Computed values

SnGe2C2Si7 (Cm)
functional: WC
remark: doubtful: it includes the strain energy of another functional's geometry
formation energy from the elements: 0.26 eV atom⁻¹

(1 0 0) KGeF3 surface (P21/m), 13.5 Å slab
functional: DFT-LDA
calculated Eg: 3.74 eV

YHfB4 (P-3m1), Ti_Hf, 1 of 9 replaced
functional: r2SCAN meta-GGA
energy of substitution: 0.25 eV

Pt2Te3 (R-3m), Pd_Pt (next to 6 Te), 1 of 16 replaced
functional: DFT-LDA
density of states within about 0.4 eV of the Fermi energy: 0.377 states/eV per atom

Mn4Fe2PtNi3 (P4mm)
functional: WC
density of states within about 0.2 eV of the Fermi energy: 1.126 states/eV per atom
spin polarization near the Fermi level: 38.96 %
largest local magnetic moment (spin contribution): 3.277 μB

SrPt2GaAl (I-4m2), Pd_Pt, 1 of 10 replaced
functional: DFT (PBEsol)
energy of substitution: 0.49 eV

rutile GeO2, Ir_Ge, 1 of 8 replaced
functional: HISS
remark: doubtful
calculated largest energy gap near the Fermi level: 2.679 eV
expt.: undoped GeO2 (rutile, P42/mnm): band gap = 4.68 eV (10 K, optical absorption)

LiRuBi2O6 (P21/c), neutral V_O (4-fold site), relative to the pure elements, supercell of 40 atoms
functional: MACE-MPA-0+D3(BJ) (machine-learned potential)
remark: not the ground state
ΔEf: 2.86 eV

CaV2O4 (I41/amd), Ti_V, 1 of 8 replaced
functional: r²SCAN+rVV10
M_tot per cell: 1 μB
largest local magnetic moment (spin contribution): 1.951 μB

VCd3Ga3 (R-3m)
functional: r²SCAN+SOC
formation energy from the elements: 0.04 eV atom⁻¹

(0 1 0) Ti3VC2N2 surface (Cm), 4.5 Å slab
functional: r²SCAN+D3(BJ)-ATM
density of states within about 0.2 eV of the Fermi energy: 0.404 states/eV per atom

Tl2Cu2SnSe4 (Fmm2)
functional: DFT (PBEsol)
mean atomic volume: 23.7 Å3/atom

Cs2KCuF6 (Fm-3m)
functional: r2SCAN meta-GGA
largest local magnetic moment (spin contribution): 1.227 μB

HgZn7Se8 (Pm)
functional: evGW@r²SCAN
calculated largest energy gap near the Fermi level: 1.887 eV
calculated ε(lowest unoccupied) − ε(highest occupied): 1.887 eV

Ti3TaCoAl5 (P4mm), neutral Al_Ti (site 2 of 3), 40 atoms/cell
functional: r2SCAN meta-GGA
average outward breathing displacement of the defect's nearest neighbours: 0.006 Å
greatest distance moved by any host atom: 0.064 Å

NbS2 (R-3m)
functional: r²SCAN+D3(BJ)
density of states within about 0.2 eV of the Fermi energy: 0.607 states/eV per atom
average vF: 4.443 10⁵ m/s

Mo3Zn2N (P4132), (001) surface, 6.7 Å film
functional: DFT (PBEsol)
work function: 4.34 eV

In6AlSb7 (Imm2)
functional: B1WC
calculated largest energy gap near the Fermi level: 0.434 eV
calculated ε(lowest unoccupied) − ε(highest occupied): 0.434 eV

B2 IrAl (Pm-3m), Sb substituting for Al, 1 in 16
functional: optB88-vdW
density of states within about 0.4 eV of the Fermi energy: 0.547 states/eV per atom

cubic Fe3O4, Re_Fe (6-fold site), 8.33% Re substitution
functional: r2SCAN meta-GGA
remark: doubtful
density of states within about 0.4 eV of the Fermi energy: 0.485 states/eV per atom
spin polarization near the Fermi level: -99.98 %
M_tot per cell: 47 μB
largest local magnetic moment (spin contribution): 3.902 μB

B1 potassium hydride, Rb substituting for K, 1/16 substitution
functional: r2SCAN meta-GGA
energy of substitution: 0.11 eV

Sn2S3Te (P3m1), neutral Sn interstitial, 24-atom cell, from the pure elements
functional: DFT (PBEsol)
remark: doubtful: it includes the strain energy of another functional's geometry
ΔEf: -0.39 eV

(10-11) Ta5Ni8 surface (R-3m), 8.1 Å slab
functional: DFT (PBEsol)
work function: 4.60 eV

Hf3Zr4TaN8 (P3m1)
functional: TPSS
remark: doubtful: it includes the strain energy of another functional's geometry
formation energy from the elements: -1.72 eV atom⁻¹

Ag4CdHgSn2S4Se4 (P1)
functional: DFT-LDA
remark: doubtful: it includes the strain energy of another functional's geometry
ΔE_mix vs. C2 Ag2CdSnS2Se2 and C2 Ag2HgSnS2Se2: -0.318 meV atom⁻¹

(0 0 1) Rb2MoO2S2 surface (C2/c), 4.2 Å slab
functional: DFT-LDA
remark: doubtful: it includes the strain energy of another functional's geometry
surface energy: 0.21 J m-2

Ca5Ag (P4/mmm), (110) surface, 5.3 Å film
functional: HISS
calculated Eg: 0.00 eV

Mg7YZn5 (Cm), neutral V_Zn (12-fold site), relative to the pure elements, supercell of 26 atoms
functional: SevenNet-0 (machine-learned potential)
ΔEf: 0.86 eV

WCr2 (P63/mmc)
functional: DFT (PBEsol)
bulk elastic modulus: 298 GPa

(11-20) Fe3CoNi surface (R3m), 7.4 Å slab
functional: r2SCAN meta-GGA
remark: not the ground state
magnetic moment per atom: 2.23 μB per atom

ScIr6Si4 (P-6m2), neutral V_Ir (11-fold site), relative to the pure elements, supercell of 33 atoms
functional: vdW-DF-cx
remark: doubtful: it includes the strain energy of another functional's geometry
ΔEf: 1.88 eV

Ru2InSn (P4/mmm), neutral Sn vacancy, 32-atom cell
functional: r2SCAN meta-GGA
average outward breathing displacement of the defect's nearest neighbours: 0.059 Å
greatest distance moved by any host atom: 0.111 Å